First-principles data

At the HSE level, the (110) surface plane of gallium antimonide (GaSb) (t<sub>film</sub> = 10.8 Å) shows an IP of 4.87 eV. Experimentally, the (110) surface of GaSb (F-43m) has an ionisation energy of 4.91 eV ((110) face).